Simulation summary

Task: estimate the HSE06 result for AgPO3 (P21/c, No. 14).
Answer: calculated E_g (direct) 3.53 eV

Task: estimate the HSE06 result for LiCdBSe3 (P21, No. 4).
Answer: calculated E_g (direct) 3.18 eV

Q: What does HSE06 give for La2W3O12 (Pbcn)?
A: The calculated E_g (direct) is 6.25 eV.

Q: What does HSE06 give for SbCl3 (P63/mmc, No. 194)?
A: The calculated E_g (direct) is 3.88 eV.

Task: estimate the rev-vdW-DF2 result for (SCl2)(I2) (C2/c, No. 15).
Answer: calculated E_g (direct) 0.71 eV

Task: estimate the HSE06 result for PbCdF6 (R-3).
Answer: calculated E_g (direct) 4.28 eV

Q: What does HSE06 give for Sn2SeI2 (R-3m)?
A: The calculated E_g (direct) is 1.11 eV.

Q: What does HSE06 give for CsIO3 (I-43m, No. 217)?
A: The calculated E_g (direct) is 4.21 eV and the calculated E_g^SOC is 3.93 eV.
In experiments on CsIO3 (R3m), the band gap is 4.2 eV (powder).

Task: estimate the r2SCAN result for CsPd2H (Fd-3m, No. 227).
Answer: calculated E_g (direct) 1.39 eV

Q: What does HSE06 give for Ba3Sn2O7 (I4/mmm)?
A: The calculated E_g (direct) is 3.87 eV.

Q: What does r²SCAN+rVV10 give for Zn2PCl (I-42d)?
A: The calculated E_g (direct) is 2.50 eV.

Q: What does HSE06 give for Cs2AgSb (Cmcm)?
A: The calculated E_g (direct) is 1.75 eV.